First-principles data

Calculations on Mg₃RhCu₂ (space group No. 123) with r²SCAN+SOC yield an atomic volume of 15 Å³/atom. Calculations on MgZr2C (space group R-3m) with DFT-HSE06 yield an atomic volume of 19 Å³/atom. Calculations on ordered InSb₀.₂₅P₀.₇₅ (space group No. 221) with SCAN+rVV10 yield an atomic volume of 22 Å³/atom. Calculations on Cd₃Zn₂Sn (space group No. 123) with DFT-r2SCAN yield an atomic volume of 20 Å³/atom. With HISS+SOC, we obtain for Ba2RhPd (space group R3m) (+0.75% uniaxial strain along [1-100]) an atomic volume of 38 Å³/atom. With AM05, we obtain for h-zirconium ruthenium phosphide an atomic volume of 15 Å³/atom. Calculations on PtNiCuAl₂ (space group No. 8) with r²SCAN+rVV10 yield an atomic volume of 14 Å³/atom. With PBEsol+D3(BJ), we obtain for MgHg₃S₂Te₂ (space group No. 160) an atomic volume of 29 Å³/atom. With r²SCAN+D3(BJ), we obtain for Sr₂SnI₆ (space group No. 12) an atomic volume of 44 Å³/atom. Calculations on Al₄NAs₃ (space group No. 38) (biaxial ε_∥ = +3%, (010) plane) with PET-OMAD-S (machine-learned potential) yield an atomic volume of 20 Å³/atom. Calculations on ordered Ta₀.₅Nb₀.₅P (space group No. 25) (biaxial ε_∥ = +1.5%, (010) plane) with DFT-HSE06 yield an atomic volume of 16 Å³/atom. With DFT-HSE06, we obtain for Ag₂CdSnS₃Se (space group No. 8) an atomic volume of 26 Å³/atom. With DFT-PBEsol, we obtain for BaLu₂O₄ (space group No. 227) an atomic volume of 16 Å³/atom. Calculations on zinc-blende Si₀.₅Ge₀.₅ with vdW-DF3-opt2 yield an atomic volume of 21 Å³/atom. As measured, ZnWO4 (P2/c) has a volume of 11.07 Å³/atom (293 K, diffraction). Calculations on zinc tungstate (ZnWO₄) (space group No. 88) with r²SCAN+rVV10 (remark: doubtful: it relaxed to a cell whose proportions differ from the given one's by over 8%) yield an atomic volume of 11 Å³/atom. With DFT-PBEsol, we obtain for Mg₂Zn₃Al (space group No. 166) an atomic volume of 17 Å³/atom.